First-principles data

RuCoNi₂Si₈ (P2/m, monoclinic), nickel-site aluminum (site 2 of 2), 1/4 substitution / GGA-PBE / density of states N(E) averaged over approximately E_F ± 0.4 eV 0.322 states/eV per atom
Mg3ZnIn2 (P-62m), neutral H interstitial, 36-atom cell, from the pure elements / r2SCAN+SOC (remark: doubtful: it includes the strain energy of another functional's geometry) / energy of formation 0.29 eV
alpha-cesium chloride, neutral interstitial fluorine, 32 atoms/cell / GGA-PBEsol / computed largest energy gap near the Fermi level 4.200 eV / computed energy gap between occupied and unoccupied states 0.708 eV; vs experiment: undoped CsCl (Pm-3m): band gap 8.3 eV
CsCl-type cesium bromide (Pm3̄m, cubic), (110) slab, 12.0 Å thick layer / LDA+SOC / electron affinity χ 1.61 eV
zircon thorium germanate / r2SCAN+D3(BJ) / computed E_gap 4.73 eV
ordered Ge₀.₇₅Si₀.₂₅ (Cm, monoclinic) / GGA-PBE / computed energy gap between occupied and unoccupied states 0.000 eV
Co₃NiSi₈ (Pm3̄m, cubic) / LDA / density of states N(E) averaged over approximately E_F ± 0.4 eV 0.282 states/eV per atom
rock-salt LiBr (Fm-3m) / PET-MAD-S 1.6 (machine-learned potential) / polycrystalline shear modulus in the Voigt-Reuss-Hill approximation 18.67 GPa / polycrystalline Young's modulus (Hill) 45.73 GPa / C11 49.34 GPa / C12 16.82 GPa / C44 20.48 GPa / polycrystalline Poisson's ratio ν (Hill average) 0.225; vs experiment: shear modulus 14.7 GPa (rock salt, 300 K, Hill average of single-crystal elastic constants, ultrasonic pulse), Young's modulus 37.67 GPa (NaCl structure, polycrystal, 298 K, Voigt-Reuss-Hill average of single-crystal constants, from single-crystal elastic constants), C11 39.2 GPa (NaCl type, single crystal, 300 K, adiabatic), C12 18.7 GPa (rocksalt), C44 19.1 GPa (single crystal, 298 K), Poisson's ratio 0.255 (NaCl structure, polycrystal, 298 K, Voigt-Reuss-Hill average of single-crystal constants, from single-crystal elastic constants)
Fe2P-type Pt₂Ge (P6̄2m, hexagonal), (101̄0) slab, 11.8 Å thick layer / GGA-PBEsol / work function Φ 5.14 eV
PtTl₂ (I4/mcm, tetragonal), neutral interstitial hydrogen, 24 atoms/cell / GGA-PBE / density of states N(E) averaged over approximately E_F ± 0.4 eV 0.431 states/eV per atom
ordered Mg₀.₄Hg₀.₂Zn₀.₄Te (R3m, rhombohedral) / GGA-PBE / computed direct band gap 0.535 eV
rhombohedral Sb (R-3m), (11-20) surface, 10.9 Å film / GGA-PBE / mean nearest-neighbour (NN) spacing 2.854 Å / slab thickness d between the centres of the outermost atoms 8.442 Å / shortest nearest-neighbor distance 2.759 Å
cadmium chloride (R3̄m, rhombohedral) / LDA / mean atomic volume 22.2 Å³ per atom; vs experiment: volume 24.94 Å³/atom (diffraction)
LiAu₃ (Fmmm, orthorhombic) / LDA / unit-cell edge length a 5.530 Å / b lattice parameter 5.526 Å / c-axis length 8.154 Å / mass density 15.94 g/cc / mean nearest-neighbour (NN) spacing 2.763 Å / average distance d_avg from Au to the 12 nearest atoms 2.804 Å
Cd₆Se₅Te (R3, rhombohedral), neutral tellurium self-interstitial, 24-atom cell, chemical potentials of the pure elements / SevenNet-l3i5+D3(BJ) (machine-learned potential) / energy of formation 1.37 eV
PtIrGeSi (Pmn2₁, orthorhombic), (100) slab, 7.2 Å thick layer / GGA-PBE / work function Φ 4.87 eV
M'-YTaO4 (P2/c), neutral Y vacancy, 24-atom cell / GGA-PBE / highest spin magnetic moment among all atomic sites 0.428 μB
Nb (Im-3m) / AM05 / density of states N(E) averaged over approximately E_F ± 0.4 eV 1.329 states/eV per atom
ordered Ge₀.₃₇₅Si₀.₆₂₅ (Amm2, orthorhombic), neutral silicon vacancy (next to 2 Ge and 2 Si), 32 atoms/cell / r²SCAN / average outward movement of the atoms coordinating the defect site -0.043 Å / maximum displacement of a host atom from its unrelaxed position 0.270 Å
HfWO5 (C2), neutral O vacancy (next to 2 W), 28-atom cell / LDA (remark: doubtful: the moment doesn't fit the electron count, so bands are partly filled on this k-mesh) / total spin magnetic moment of the cell 1.278 μB / highest spin magnetic moment among all atomic sites 0.493 μB
FeB-type titanium monosilicide (Pnma, orthorhombic), (001) slab, 10.0 Å thick layer / GGA-PBEsol (remark: doubtful: it includes the strain energy of another functional's geometry) / γ_surf 2.70 J/m2
B₂PN (Cm, monoclinic) / GGA-PBE / electron effective mass m* 0.41 m0
ordered PtS₀.₅SeTe₀.₅ (P3m1, trigonal) / PBE+D3(BJ) / bulk modulus 72 GPa
Hf3Se5Te, sheet / r²SCAN / computed E_gap 0.77 eV